AlNiBN (space group P4/nmm, no. 129); DFT (PBE); density of states within about 0.2 eV of the Fermi energy: 0.188 states/eV per atom
cadmium telluride; PBEsol+D3; me*: 0.05 m_e [observed: electron mass 0.11 m_e (zincblende, 300 K)]
Nowotny–Juza lithium zinc arsenide; PET-OMat-S+D3(BJ) (machine-learned potential); average lattice thermal conductivity at 300 K: 8.076 W/(m K); mean κ_lat of the monoisotopic crystal at T = 300 K: 8.275 W/(m K)
AlBN2 (space group P-4m2); TPSS; theoretical minimum direct band gap: 3.199 eV
BaSrMo2O8 (space group I-4); DFT (PBEsol); speed of sound (longitudinal, polycrystalline): 4.641 km s⁻¹; transverse sound velocity vt of the polycrystalline aggregate: 2.425 km s⁻¹; θD from the mean sound velocity: 324.7 K
GaAlO3 (space group R3m), +1% biaxial strain in the (0001) plane, other dimensions held; r²SCAN+D3(BJ); theoretical minimum direct band gap: 2.596 eV [observed: GaAlO3 (alloy, R-3c): band gap 6.45 eV (film, XPS energy-loss onset)]
alpha-alane, at 20 GPa; DFT (PBE); average volume per atom: 6.2 Å³ per atom [observed: AlH3 (Pnnm) at ambient pressure: volume 9.52 Å³/atom (293 K, diffraction)]
ordered Mg₀.₅Zn₀.₅O (space group R3̄m, no. 166), ε_[11̄00] = -0.8%, uniaxial; DFT (LDA); theoretical bandgap: 2.93 eV [observed: Mg0.5Zn0.5O (alloy): band gap 4.5 eV (film, metastable solid solution)]
Li₈SeO₃ (space group Pm3̄m, no. 221); PET-OMAD-S+D3(BJ) (machine-learned potential); θD from the mean sound velocity: 636.4 K
aluminum nitride; DFT (PBEsol); shear modulus (VRH average): 119.3 GPa; Young's modulus (Voigt–Reuss–Hill average): 299.0 GPa; elastic constant C11: 380.0 GPa; elastic constant C12: 137.3 GPa; elastic constant C13: 107.2 GPa [observed: shear modulus 135 GPa (isotropic average of measured elastic constants), Young's modulus 345 GPa (298 K), C11 410 GPa (wurtzite, 300 K), C12 148.5 GPa (single crystal, ultrasonic pulse-echo), C13 99 GPa (wurtzite, 298 K)]
fcc lithium metal; DFT (PBEsol); crystallographic density Dx: 0.569 g/cm^3; mean nearest-neighbour distance: 3.059 angstrom; a-axis length: 4.327 angstrom; average Li-site bond length (12 nearest neighbors): 3.059 angstrom [observed: density 0.5445 g/cm³ (ccp, 78 K), a = 4.41 Å (A1, produced by deformation at low temperature)]
TiNbRu2 (space group P4/mmm); MACE-MPA-0 (machine-learned potential); shear modulus (VRH average): 72.50 GPa; Young's modulus (Voigt–Reuss–Hill average): 196.1 GPa; elastic constant C11: 363.5 GPa; elastic constant C12: 119.2 GPa; elastic constant C13: 175.2 GPa; elastic constant C33: 326.3 GPa